DFT (PBE) gives Mg5S4Se [I4/mmm] a formation energy from the elements of -1.44 eV atom⁻¹. PBE+D3 gives fluorite calcium fluoride a volume per atom of 13.9 A^3/atom. In experiments on it, the volume is 13.50 Å³/atom (100 K, diffraction). DFT (PBEsol) gives Na3AsSe4 [P-421c] (+2.25% biaxial strain in the (001) plane) (remark: doubtful: the cell may not be fully relaxed) a volume per atom of 24.9 A^3/atom. MACE-MPA-0 (machine-learned potential) gives N6TaW5 [P3m1] a formation energy from the elements of -0.25 eV atom⁻¹.